crystal  symmetry  case  theory  remark  highest-frequency Γ mode without LO–TO splitting [cm^-1]  experiment
CoV2  Fm-3m  -  optB88-vdW  without LO-TO splitting  256  -
MgHfSi<sub>2</sub>O<sub>7</sub>  C2  -  DFT (PBE)  without LO-TO splitting  1116  -
Na<sub>3</sub>AgO  Pm-3m  -0.8% equibiaxial strain in (001)  MACE-MPA-0 (machine-learned potential)  without LO-TO splitting  297  -
InGa<sub>3</sub>Sb<sub>4</sub>  R3m  at 4 GPa  DFT (PBE)  without LO-TO splitting  227  -
Hf<sub>3</sub>SSe<sub>5</sub>  P3m1  at 4 GPa  PBE+D3(BJ)  without LO-TO splitting  318  -
InSbSe<sub>2</sub>Te  R3m  -  DFT-LDA  without LO-TO splitting  189  -
wurtzite HgS  P63mc  -  DFT (PBEsol)  without LO-TO splitting  284  HgS (cinnabar, P3121): highest zone-centre phonon = 347.6 cm⁻¹ (powder, Raman spectroscopy)
Hf2VTiO8  P-4m2  -  PET-OMat-S (machine-learned potential)  without LO-TO splitting  678  -